| crystal | symmetry | system | measured | functional | remark | result |
|---|---|---|---|---|---|---|
| LiFeAs | P4/nmm | +0.5% uniaxial strain along [001] | - | rev-vdW-DF2 | - | density of states within about 0.2 eV of the Fermi level 0.621 states/eV per atom; spin polarisation near the Fermi level -36.43 %; largest spin moment on one atom 0.316 μB |
| MgTi2P2Cl2 | Cm, no. 8 | - | - | r2SCAN | doubtful: it includes the strain energy of another functional's geometry | energy of formation -1.12 eV/atom |
| Pb3SnI8 | P3m1, no. 156 | - | - | LDA | doubtful: it includes the strain energy of another functional's geometry | energy of formation -0.91 eV/atom |
| calcite-type SrCO3 | R-3c | - | SrCO3 (Pnma): highest zone-centre phonon 1546 cm⁻¹ (298 K, Raman spectroscopy) | PBEsol | without LO-TO splitting | top optical phonon 1426 cm-1 |
| bcc Al | - | - | - | LDA | - | density of states within about 0.2 eV of the Fermi level 0.418 states/eV per atom; mean Fermi velocity 16.51 10⁵ m/s |
| ordered In1.5Ga0.5O3 | R32, no. 155 | - | - | r²SCAN+D3(BJ)-ATM | - | energy relative to the R3 order 23.02 meV/atom |
| AgCuCr2O4 | C2/m, no. 12 | +6.75% shear strain between [100] and [010] | - | PBE+rVV10L+U | - | largest spin moment on one atom 2.918 μB |
| Li2CrO3 | C2/m, no. 12 | - | - | LDA | not the ground state | net moment 0.00 μB/atom |